Calculations on CsCl-type YAu with PBEsol yield a C44 of 37.77 GPa, a ν_VRH of 0.335, a speed of sound (longitudinal, polycrystalline) of 3.670 km/s, a polycrystalline shear wave velocity of 1.829 km/s and a Debye characteristic temperature from elastic data of 216.9 K. Calculations on Li3Zn [Fm-3m, cubic] with PBEsol yield a C44 of 22.04 GPa and a ν_VRH of 0.334. Calculations on InGaAlP3 [P3m1, trigonal] with MACE-MPA-0 (machine-learned potential) yield a C44 of 33.33 GPa, a ν_VRH of 0.296, a Vickers hardness H_V from an empirical formula of 5.720 GPa, a speed of sound (longitudinal, polycrystalline) of 5.928 km/s, a polycrystalline shear wave velocity of 3.193 km/s and a Debye characteristic temperature from elastic data of 374.9 K. With SevenNet-l3i5 (machine-learned potential), we obtain for ScAlN2 [P4/mmm, tetragonal] a C44 of 169.2 GPa. With PET-OMat-S (machine-learned potential), we obtain for TaZr2C2Si [P3m1, trigonal] a C44 of 132.2 GPa, a ν_VRH of 0.247, a speed of sound (longitudinal, polycrystalline) of 6.476 km/s, a polycrystalline shear wave velocity of 3.752 km/s and a Debye characteristic temperature from elastic data of 509.6 K. With MACE-MPA-0+D3(BJ) (machine-learned potential), we obtain for ScInGa2O6 [P-3m1, trigonal] a C44 of 97.82 GPa, a ν_VRH of 0.309, a speed of sound (longitudinal, polycrystalline) of 6.925 km/s, a polycrystalline shear wave velocity of 3.642 km/s and a Debye characteristic temperature from elastic data of 537.6 K. With r2SCAN, we obtain for TaP [I41md, tetragonal] a C44 of 119.6 GPa, a ν_VRH of 0.254, a speed of sound (longitudinal, polycrystalline) of 5.829 km/s, a polycrystalline shear wave velocity of 3.347 km/s and a Debye characteristic temperature from elastic data of 441.1 K. With PBE, we obtain for sc As a C44 of 24.45 GPa. As measured, Pt (Fm-3m) has a C44 of 76.5 GPa (fcc), a Poisson's ratio of 0.39, a longitudinal speed of sound of 4.08 km/s (polycrystal), a transverse speed of sound of 1.67 km/s (polycrystal, 293 K) and a Debye temperature of 225 K. Calculations on Pt [Fm-3m] with AM05 yield a C44 of 82.10 GPa, a ν_VRH of 0.392, a speed of sound (longitudinal, polycrystalline) of 4.210 km/s, a polycrystalline shear wave velocity of 1.777 km/s and a Debye characteristic temperature from elastic data of 243.1 K. Calculations on Hf3Zr3RuN7 [I4mm, tetragonal] with PET-OMAD-S (machine-learned potential) yield a C44 of 103.7 GPa, a ν_VRH of 0.262, a speed of sound (longitudinal, polycrystalline) of 6.465 km/s, a polycrystalline shear wave velocity of 3.674 km/s and a Debye characteristic temperature from elastic data of 541.0 K. With PET-OMAD-S (machine-learned potential), we obtain for Al3NPAs [P3m1, trigonal] a C44 of 36.17 GPa. With PET-OMat-S (machine-learned potential), we obtain for Hf2W3N5 [P-6m2, hexagonal] a C44 of 98.30 GPa, a ν_VRH of 0.296, a speed of sound (longitudinal, polycrystalline) of 5.793 km/s, a polycrystalline shear wave velocity of 3.120 km/s and a Debye characteristic temperature from elastic data of 467.2 K. Calculations on MgCoTi2O6 [R3, rhombohedral] with rigid-ion Morse (force field) yield a C44 of 51.92 GPa, a ν_VRH of 0.297, a speed of sound (longitudinal, polycrystalline) of 7.782 km/s, a polycrystalline shear wave velocity of 4.183 km/s and a Debye characteristic temperature from elastic data of 633.2 K. With PBEsol, we obtain for Mg3Ag2Se4 [P-43m, cubic] a C44 of 13.59 GPa, a ν_VRH of 0.388, a speed of sound (longitudinal, polycrystalline) of 3.853 km/s, a polycrystalline shear wave velocity of 1.648 km/s and a Debye characteristic temperature from elastic data of 190.1 K. With PET-OMat-S (machine-learned potential), we obtain for Cd5Zn3S7Se [P3m1] a C44 of 18.38 GPa, a ν_VRH of 0.334, a speed of sound (longitudinal, polycrystalline) of 4.272 km/s, a polycrystalline shear wave velocity of 2.133 km/s and a Debye characteristic temperature from elastic data of 245.9 K. With MACE-MPA-0+D3(BJ) (machine-learned potential), we obtain for Ge2S3Se [P3m1, trigonal] (in the Sn2S3Se lattice) a C44 of 5.65 GPa and a ν_VRH of 0.228. Calculations on Sc4GaN5 [I4/m, tetragonal] with MACE-MPA-0 (machine-learned potential) yield a C44 of 149.1 GPa, a ν_VRH of 0.225, a speed of sound (longitudinal, polycrystalline) of 8.818 km/s, a polycrystalline shear wave velocity of 5.253 km/s and a Debye characteristic temperature from elastic data of 775.6 K. With SevenNet-0 (machine-learned potential), we obtain for BaLaAlO4 [I4mm, tetragonal] a C44 of 57.69 GPa, a ν_VRH of 0.293, a speed of sound (longitudinal, polycrystalline) of 5.631 km/s, a polycrystalline shear wave velocity of 3.045 km/s and a Debye characteristic temperature from elastic data of 420.5 K. With MACE-MPA-0 (machine-learned potential), we obtain for HfZrMoN3 [I4mm, tetragonal] a C44 of 77.80 GPa, a ν_VRH of 0.334, a speed of sound (longitudinal, polycrystalline) of 6.648 km/s, a polycrystalline shear wave velocity of 3.321 km/s and a Debye characteristic temperature from elastic data of 491.3 K. Calculations on Ca2TiPbO6 [P4/mmm, tetragonal] with MACE-MPA-0 (machine-learned potential) yield a C44 of 47.66 GPa, a ν_VRH of 0.302, a speed of sound (longitudinal, polycrystalline) of 6.661 km/s, a polycrystalline shear wave velocity of 3.550 km/s and a Debye characteristic temperature from elastic data of 496.0 K. With PBEsol, we obtain for LiPtInGa [F-43m] a C44 of 45.98 GPa, a ν_VRH of 0.381, a speed of sound (longitudinal, polycrystalline) of 3.759 km/s, a polycrystalline shear wave velocity of 1.646 km/s and a Debye characteristic temperature from elastic data of 220.3 K. Calculations on W5Mo3 [R32, rhombohedral] with EAM (force field) yield a C44 of 147.5 GPa, a ν_VRH of 0.302, a speed of sound (longitudinal, polycrystalline) of 5.457 km/s, a polycrystalline shear wave velocity of 2.905 km/s and a Debye characteristic temperature from elastic data of 378.7 K. With SevenNet-0 (machine-learned potential), we obtain for Sr2ScTaO6 [P4/mmm, tetragonal] a C44 of 62.81 GPa, a ν_VRH of 0.267, a speed of sound (longitudinal, polycrystalline) of 6.550 km/s, a polycrystalline shear wave velocity of 3.692 km/s and a Debye characteristic temperature from elastic data of 511.5 K. With vdW-DF-cx, we obtain for PtS2 [P-3m1, trigonal] a C44 of 49.86 GPa. Calculations on Cd3Zn2S4Se [R3m, rhombohedral] with Stillinger-Weber (force field) yield a C44 of 33.57 GPa, a ν_VRH of 0.277, a speed of sound (longitudinal, polycrystalline) of 5.022 km/s, a polycrystalline shear wave velocity of 2.789 km/s and a Debye characteristic temperature from elastic data of 324.1 K. As measured, W (Im-3m) has a C44 of 151 GPa (bcc, single crystal, 298 K), a Poisson's ratio of 0.29 (wire), a longitudinal speed of sound of 5208 m/s (bcc, polycrystal), a transverse speed of sound of 2887 m/s (293 K, annealed) and a Debye temperature of 400 K (bcc). Calculations on bcc W with r2SCAN yield a C44 of 147.3 GPa, a ν_VRH of 0.293, a speed of sound (longitudinal, polycrystalline) of 5.292 km/s, a polycrystalline shear wave velocity of 2.861 km/s and a Debye characteristic temperature from elastic data of 379.6 K. Calculations on MgSnN2 [P3m1, trigonal] with PBE (remark: doubtful) yield a C44 of 48.77 GPa, a ν_VRH of 0.287, a speed of sound (longitudinal, polycrystalline) of 6.208 km/s, a polycrystalline shear wave velocity of 3.394 km/s and a Debye characteristic temperature from elastic data of 462.6 K. With PET-MAD-S 1.6 (machine-learned potential), we obtain for YAlN2 [P4/mmm] a C44 of 146.3 GPa. Calculations on B5AlN6 [P3m1, trigonal] with PET-OMAD-S (machine-learned potential) yield a C44 of 152.4 GPa, a ν_VRH of 0.204, a Vickers hardness H_V from an empirical formula of 35.51 GPa, a speed of sound (longitudinal, polycrystalline) of 13.54 km/s, a polycrystalline shear wave velocity of 8.255 km/s and a Debye characteristic temperature from elastic data of 1446 K. Calculations on InGaSb2 [P3m1] with PBEsol (remark: doubtful) yield a C44 of 19.54 GPa, a ν_VRH of 0.277, a Vickers hardness H_V from an empirical formula of 3.631 GPa, a speed of sound (longitudinal, polycrystalline) of 3.721 km/s, a polycrystalline shear wave velocity of 2.067 km/s and a Debye characteristic temperature from elastic data of 216.9 K. Calculations on Cd4HgSe5 [I-4m2, tetragonal] with Stillinger-Weber (force field) yield a C44 of 32.61 GPa, a ν_VRH of 0.273, a speed of sound (longitudinal, polycrystalline) of 3.817 km/s, a polycrystalline shear wave velocity of 2.132 km/s and a Debye characteristic temperature from elastic data of 233.4 K. With PET-OMAD-S (machine-learned potential), we obtain for CdSnP2 [R3m, rhombohedral] a C44 of 20.53 GPa.